HSE06+D3 predicts that monoclinic C4H5ClN2O4 in P21/c has a volume of 10.2 Å³/atom. Experiment gives it a volume of 10.63 Å³/atom (294 K, diffraction). rVV10 predicts that trigonal Ga8Se5S3 in P3m1 (under an applied pressure of 0.5 GPa) has a volume of 24.1 Å³/atom. HSE06 predicts that rhombohedral In3Ga4N7 in R3m has a volume of 13.1 Å³/atom. HISS predicts that Ti4GaC2O in P-6m2 has a volume of 11.5 Å³/atom. r2SCAN predicts that tetragonal SnCo2Fe in P4/mmm (ε_biax = +0.8% in the (001) plane) has a volume of 13.5 Å³/atom. HSE06 gives monoclinic Sn2Cu3Pd4 in C2/m (ε_biax = -1% in the (100) plane) a volume of 14.9 Å³/atom. PET-OMat-S (machine-learned potential) predicts that rhombohedral KRbCl2F12 in R-3 (ε_biax = +1% in the (11-20) plane) has a volume of 16.2 Å³/atom. optPBE-vdW predicts that orthorhombic PtZrSi in Pnma (under uniaxial strain of +2.4% in the [100] direction) has a volume of 16.9 Å³/atom. As measured, unstrained PtZrSi (Pnma) has a volume of 16.17 Å³/atom (295 K, diffraction).